Task: estimate the HSE06 result for orthorhombic Pb3Se3SnTe (space group Amm2).
Answer: calculated widest gap in the density of states around E_F 0.212 eV and calculated energy of the lowest unoccupied state relative to the highest occupied state 0.212 eV

Task: estimate the HSE06 result for Hg at the Cu position (Hg_Cu) in tetragonal Cu2GaInS4 (space group I-42m) (substituted fraction x = 1/8).
Answer: calculated widest gap in the density of states around E_F 1.124 eV and calculated energy of the lowest unoccupied state relative to the highest occupied state 0.000 eV

Task: estimate the DSH result for tetragonal GeHfO4 (space group I4_1/a).
Answer: calculated widest gap in the density of states around E_F 7.560 eV and calculated energy of the lowest unoccupied state relative to the highest occupied state 7.560 eV

Q: What does DD-r²SCANH give for ceria (CeO2) (space group Fm-3m)?
A: The calculated widest gap in the density of states around E_F is 3.610 eV and the calculated energy of the lowest unoccupied state relative to the highest occupied state is 3.610 eV.
As measured, it has a band gap of 3.23 eV (fluorite, diffuse reflectance).